{"compound": "intermetallic Cd3Al", "space_group": "I4/mmm", "system": "at 8 GPa", "method": "PBE", "remark": "doubtful", "lattice constant a [Å]": 4.232}
{"compound": "Sn4Si4C5Ge3", "space_group": "Pm", "method": "r²SCAN", "lattice constant a [Å]": 6.364, "lattice constant b [Å]": 3.532, "lattice constant c [Å]": 12.09, "density [g/cm³]": 5.287, "mean distance to the nearest neighbour [Å]": 2.080, "β of the conventional cell [°]": 90.01}
{"compound": "C7 Si6 Sn1", "space_group": "R3m", "system": "-2% biaxial strain in the (0001) plane", "method": "r²SCAN", "lattice constant a [Å]": 3.086, "lattice constant c [Å]": 54.53, "density [g/cm³]": 4.114, "mean distance to the nearest neighbour [Å]": 1.886, "shortest distance from C to its first shell of neighbours [Å]": 1.831, "longest distance from C to its first shell of neighbours [Å]": 2.029}
{"compound": "anatase-type ZrO2", "system": "-3% biaxial strain in the (110) plane", "method": "PBEsol", "lattice constant a [Å]": 4.020, "lattice constant c [Å]": 10.34, "density [g/cm³]": 4.909, "mean distance to the nearest neighbour [Å]": 2.064, "shortest distance from O to its first shell of neighbours [Å]": 2.064, "longest distance from O to its first shell of neighbours [Å]": 2.118, "experimental value": "unstrained ZrO2 (phase not stated): density = 6.1 g/cm³ (ceramic, hot isostatically pressed)"}
{"compound": "lithium cobalt tantalum oxide Li2Co3TaO8", "space_group": "R-3m", "system": "-1% uniaxial strain along [0001]", "method": "PBEsol", "lattice constant a [Å]": 5.784, "lattice constant c [Å]": 13.73, "density [g/cm³]": 6.256, "mean distance to the nearest neighbour [Å]": 1.906, "shortest distance from O to its first shell of neighbours [Å]": 1.892, "longest distance from O to its first shell of neighbours [Å]": 1.993}
{"compound": "monoclinic CoSb2", "space_group": "P21/c", "system": "+2% biaxial strain in the (001) plane", "method": "PBEsol", "lattice constant a [Å]": 6.567, "lattice constant b [Å]": 6.448, "lattice constant c [Å]": 6.467, "density [g/cm³]": 8.335, "mean distance to the nearest neighbour [Å]": 2.516, "shortest distance from Co to its first shell of neighbours [Å]": 2.490, "experimental value": "CoSb2 (P21/c): a = 6.508, b = 6.388, c = 6.543 Å (powder, on the paper's own axes); unstrained CoSb2 (P21/c): density = 8.34 g/cm³ (300 K)"}
{"compound": "ordered Hf0.75Zr0.25SeTe", "system": "atomically thin sheet", "method": "PBE", "lattice constant a [Å]": 7.728, "mean distance to the nearest neighbour [Å]": 2.753, "height between the outermost atoms [Å]": 3.364, "shortest distance from Se to its first shell of neighbours [Å]": 2.670, "longest distance from Se to its first shell of neighbours [Å]": 2.701}
{"compound": "Bi4 I1 O4 P1", "space_group": "C2/m", "system": "-2% biaxial strain in the (010) plane", "method": "PBEsol", "lattice constant a [Å]": 12.44, "lattice constant b [Å]": 3.910, "lattice constant c [Å]": 7.990, "density [g/cm³]": 9.366, "mean distance to the nearest neighbour [Å]": 2.412, "shortest distance from Bi to its first shell of neighbours [Å]": 2.208}
{"compound": "intermetallic Ca6Mn2Sn7", "space_group": "C2/m", "method": "PBE", "lattice constant a [Å]": 14.62, "lattice constant b [Å]": 4.761, "lattice constant c [Å]": 12.04, "β of the conventional cell [°]": 93.10}
{"compound": "intermetallic LiLaIn6", "space_group": "P4/mmm", "system": "+3% uniaxial strain along [110]", "method": "PBEsol", "remark": "doubtful: the k-mesh, or the interpolation on it, may be too coarse", "lattice constant a [Å]": 4.696, "lattice constant c [Å]": 8.876, "density [g/cm³]": 7.087, "mean distance to the nearest neighbour [Å]": 3.151, "shortest distance from La to its first shell of neighbours [Å]": 3.255, "mean transverse strain [%]": -0.998}
{"compound": "Mg3ZnO4", "space_group": "P-43m", "method": "PBE", "lattice constant a [Å]": 4.609, "density [g/cm³]": 3.432, "mean distance to the nearest neighbour [Å]": 1.992, "shortest distance from O to its first shell of neighbours [Å]": 1.988, "longest distance from O to its first shell of neighbours [Å]": 2.018}
{"compound": "silver sulfide Ag2S", "space_group": "Cmcm", "system": "-3% uniaxial strain along [100]", "method": "PBEsol", "lattice constant a [Å]": 4.512, "lattice constant b [Å]": 7.195, "lattice constant c [Å]": 7.379, "density [g/cm³]": 6.871, "mean distance to the nearest neighbour [Å]": 2.411, "shortest distance from Ag to its first shell of neighbours [Å]": 2.382, "experimental value": "unstrained Ag2S (P21/c): density = 7.32 g/cm³ (293 K)"}